First-principles data

compound & symmetry & system & theory & result & experiment \\
\hline
SnC$_{2}$N$_{4}$ & Pn-3m & - & PET-MAD-S 1.6 (machine-learned potential) & heat of formation 0.4 eV/atom & - \\
CuInCrS$_{4}$ & Imma & neutral missing indium atom, supercell of 28 atoms & r²SCAN & N(E) within ~0.4 eV of E$_{F}$ 0.488 states/eV per atom; spin polarisation in the vicinity of the Fermi level 40.01 %; net spin magnetization integrated over the cell 5.304 Bohr magnetons; maximum local spin moment 2.675 Bohr magnetons & - \\
BaMnCoP2 & I-4m2 & (100) surface, 5.7 Å film & GGA-PBEsol & γ$_{surf}$ 1.6 J m-2 & - \\
FeNi$_{3}$ & Fmmm & - & GGA-PBEsol & magnetic moment per atom 1.2 μB/atom & FeNi3 (Pm-3m): saturation moment per atom 1.183 μB (magnetic induction) \\